First-principles data

compound; symmetry; system; functional; remark; result; experiment
O6Pb3Si; R-3, rhombohedral; -; MACE-MPA-0 (machine-learned potential); -; cell volume per atom 13.1 Å³ per atom; -
chalcopyrite copper indium disulfide; I-42d, tetragonal; -3% equibiaxial strain in (100), other strain components zero; r2SCAN meta-GGA; without LO-TO splitting; maximum zone-center phonon frequency (no LO-TO splitting) 351 cm-1; unstrained CuInS2 (I-42d): highest zone-centre phonon 328 cm⁻¹ (infrared spectroscopy)
Ru3Si; Fm-3m, cubic; in the unit cell of Fe3Si; r2SCAN meta-GGA; -; "average nearest-neighbor distance 2.435 Å; average distance from the Ru site to its 8 nearest neighbors 2.435 Å"; -
La2NaO6Ta; P21/c, monoclinic; under biaxial strain of -0.8% in the (010) plane; r2SCAN meta-GGA; -; static dielectric constant 25.4; -
PdSiTi; Pnma, orthorhombic; -; DFT (PBEsol); -; K0 182 GPa; -
CdLi2SSe2SiTe; Cm, monoclinic; under biaxial strain of +0.8% in the (001) plane; r2SCAN meta-GGA; -; "lattice parameter along the a axis 8.286 Å; b 8.237 Å; lattice parameter c 6.999 Å; density 3.980 g/cm³; average nearest-neighbor distance 2.355 Å; minimum first-shell distance around Te 2.519 Å"; -
Si5Sn; P3m1, trigonal; -; PET-OMAD-S (machine-learned potential); -; "arithmetic mean of the Voigt and Reuss shear moduli 38.18 GPa; polycrystalline Young's modulus (Hill) 98.02 GPa; elastic stiffness coefficient c11 132.3 GPa; elastic stiffness coefficient c12 49.16 GPa; elastic stiffness coefficient c13 42.73 GPa; elastic stiffness coefficient c33 145.4 GPa"; -
MoP; P-6m2; -; DFT-LDA; without LO-TO splitting; maximum zone-center phonon frequency (no LO-TO splitting) 416 cm-1; highest zone-centre phonon 409 cm⁻¹ (single crystal, Raman at room temperature)
ordered Cd0.25Hg0.25Zn0.5Te; I-4, tetragonal; -; r2SCAN+D3(BJ); -; cell volume per atom 31.2 Å³ per atom; -
Pt2Se3Te; P3m1; -; rVV10; -; lowest zone-center optical phonon frequency (negative if imaginary) 33.43 cm-1; -
AlCuNi2; P4/mmm, tetragonal; -; DFT-LDA; -; "elastic stiffness coefficient c33 259.5 GPa; elastic stiffness coefficient c44 148.0 GPa; Poisson's ratio (Voigt–Reuss–Hill average) 0.301; longitudinal sound velocity vl (polycrystalline) 6.455 km s⁻¹; transverse wave speed cT in a polycrystalline solid 3.442 km s⁻¹; Debye characteristic temperature from elastic data 517.8 K"; -
Mo2Ta; P4/nmm, tetragonal; -; r2SCAN meta-GGA; -; "mean density of states in a window of roughly ±0.2 eV centred on EF 0.399 states/eV per atom; polarization-averaged intraband plasma energy 6.429 eV; ħω_p,ab 6.829 eV; c-axis unscreened plasma energy 5.543 eV; mean ρ0 × λ over crystal directions 10.21 10⁻¹⁶ Ω m²; resistivity–mean free path product in the basal plane 9.157 10⁻¹⁶ Ω m²"; -